formula, space group, method, remark, result, experiment
tetragonal K4NiO4, P42/nmc, r²SCAN, -, highest magnetic moment on any atom 1.97 μ_B; Js 0.00 T; energy of the lowest non-ferromagnetic order relative to the ferromagnetic state -4 meV per magnetic atom, -
rhombohedral Mg2Ni3AlO8, R3m, r²SCAN, -, highest magnetic moment on any atom 0.83 μ_B; Js 0.26 T; energy of the lowest non-ferromagnetic order relative to the ferromagnetic state 4.5 meV per magnetic atom, -
tetragonal TaMnPt2Sn2, I-42d, GGA-PBE, -, highest magnetic moment on any atom 3.98 μ_B; Js 0.38 T; unsigned degree of spin polarisation at EF 100 %; energy of the lowest non-ferromagnetic order relative to the ferromagnetic state 71 meV per magnetic atom, -
cubic Ba2VH6, Fm-3m, r²SCAN, -, highest magnetic moment on any atom 1.70 μ_B; Js 0.00 T; energy of the lowest non-ferromagnetic order relative to the ferromagnetic state -12 meV per magnetic atom, -
tetragonal NpOs2Si2, I4/mmm, GGA-PBE, -, highest magnetic moment on any atom 3.38 μ_B; Js 0.47 T; unsigned degree of spin polarisation at EF 29 %; energy of the lowest non-ferromagnetic order relative to the ferromagnetic state 6 meV per magnetic atom, -
CoRuF6, R-3, GGA-PBE, -, highest magnetic moment on any atom 2.61 μ_B; Js 0.54 T; unsigned degree of spin polarisation at EF 100 %; energy of the lowest non-ferromagnetic order relative to the ferromagnetic state 12 meV per magnetic atom, -
rhombohedral Li5Ni2F12, R3, r2SCAN+U, -, highest magnetic moment on any atom 2.23 μ_B; Js 0.19 T, -
hexagonal CrBe4Al, P63mc, GGA-PBEsol, -, highest magnetic moment on any atom 1.79 μ_B; Js 0.00 T; unsigned degree of spin polarisation at EF 0.0 %; energy of the lowest non-ferromagnetic order relative to the ferromagnetic state -13 meV per magnetic atom, -
Li2VH4, Pbam, r²SCAN, -, highest magnetic moment on any atom 1.65 μ_B; Js 0.00 T; energy of the lowest non-ferromagnetic order relative to the ferromagnetic state -333 meV per magnetic atom, -
monoclinic Li2NiF5, Cm, r2SCAN+U, -, highest magnetic moment on any atom 0.92 μ_B; Js 0.00 T; energy of the lowest non-ferromagnetic order relative to the ferromagnetic state -51.6 meV per magnetic atom, -
hexagonal Y2FeCo3, P63/mmc, GGA-PBE, -, highest magnetic moment on any atom 2.37 μ_B; Js 0.61 T; unsigned degree of spin polarisation at EF 56 %; energy of the lowest non-ferromagnetic order relative to the ferromagnetic state 11.9 meV per magnetic atom, -
monoclinic K3Cr2AgAs4, C2/m, r²SCAN, -, highest magnetic moment on any atom 3.31 μ_B; Js 0.00 T; energy of the lowest non-ferromagnetic order relative to the ferromagnetic state -164 meV per magnetic atom, -
orthorhombic Cr2O3F, Amm2, r2SCAN+U, -, highest magnetic moment on any atom 2.19 μ_B; Js 0.97 T; unsigned degree of spin polarisation at EF 100 %; energy of the lowest non-ferromagnetic order relative to the ferromagnetic state 9.6 meV per magnetic atom, -
triclinic FeSnF6, P-1, r2SCAN+U, -, highest magnetic moment on any atom 3.49 μ_B; Js 0.00 T; energy of the lowest non-ferromagnetic order relative to the ferromagnetic state -1 meV per magnetic atom, -
tetragonal titanium difluoride (TiF2), P42/mnm, r2SCAN+U, -, highest magnetic moment on any atom 1.40 μ_B; Js 0.00 T; energy of the lowest non-ferromagnetic order relative to the ferromagnetic state -1.5 meV per magnetic atom, -
monoclinic CoMnF4, P2/m, r2SCAN+U, -, highest magnetic moment on any atom 4.26 μ_B; Js 0.31 T; energy of the lowest non-ferromagnetic order relative to the ferromagnetic state -14.5 meV per magnetic atom, -
defect pyrochlore RbFe2F6, -, r2SCAN+U, -, highest magnetic moment on any atom 4.06 μ_B; Js 0.00 T; energy of the lowest non-ferromagnetic order relative to the ferromagnetic state -34 meV per magnetic atom, -
Sr2FeWO6, I4, r2SCAN+U, -, highest magnetic moment on any atom 3.84 μ_B; Js 0.00 T; energy of the lowest non-ferromagnetic order relative to the ferromagnetic state -61 meV per magnetic atom, "Sr2FeWO6 (P21/c): ordered moment = 3.86 μB (for Fe, 10 K, neutron powder diffraction)"
monoclinic Pr4Mn3GeO12, P21, r2SCAN+U, 4f moments left out, highest magnetic moment on any atom 4.08 μ_B; Js 0.00 T; energy of the lowest non-ferromagnetic order relative to the ferromagnetic state -1 meV per magnetic atom, -
BaRu2O6, Amm2, r²SCAN, -, highest magnetic moment on any atom 1.20 μ_B; Js 0.00 T, -
tetragonal Li5Mn3P4, I-42m, r²SCAN, the magnetic order is undecided, highest magnetic moment on any atom 3.75 μ_B; Js 0.24 T; unsigned degree of spin polarisation at EF 100 %, -
cubic Fe2TcGa, Fm-3m, r²SCAN, -, highest magnetic moment on any atom 2.75 μ_B; Js 0.00 T; unsigned degree of spin polarisation at EF 0.0 %; energy of the lowest non-ferromagnetic order relative to the ferromagnetic state -213 meV per magnetic atom, -
monoclinic Rb3NiO2(O2)2, C2, r2SCAN+U, -, highest magnetic moment on any atom 0.82 μ_B; Js 0.15 T; energy of the lowest non-ferromagnetic order relative to the ferromagnetic state 2 meV per magnetic atom, -
tetragonal manganese(II) phosphide (Mn3P2), P42/mcm, r2SCAN+rVV10, -, highest magnetic moment on any atom 3.78 μ_B; Js 0.00 T; energy of the lowest non-ferromagnetic order relative to the ferromagnetic state -260 meV per magnetic atom, -